Computed values

- SiSn [I-4m2]: SCAN atomic volume 21.5 Å^3/atom
- molybdenum: DFT (LDA) atomic volume 15.2 Å^3/atom; vs lab value: volume 15.58 Å³/atom (diffraction)
- tetragonal Pb2GaSbO6 [P4/mmm]: DFT-PBEsol atomic volume 12.5 Å^3/atom
- trigonal Ga2AlN3 [P3m1], ε_biax = -1.5% in the (0001) plane: SevenNet-l3i5+D3(BJ) (machine-learned potential) atomic volume 10.9 Å^3/atom
- hexagonal mercury(II) telluride [P63mc]: rSCAN atomic volume 35.8 Å^3/atom; vs lab value: HgTe (F-43m): volume 33.85 Å³/atom (diffraction)
- PtCoNi2B2 [Fmm2]: rVV10 atomic volume 9.9 Å^3/atom
- trigonal HgZnS2 [P3m1]: DFT-PBE atomic volume 23.5 Å^3/atom
- trigonal W2Sn2S3Se5 [P3m1], at p = 2 GPa: PBE+D3(BJ) atomic volume 20.3 Å^3/atom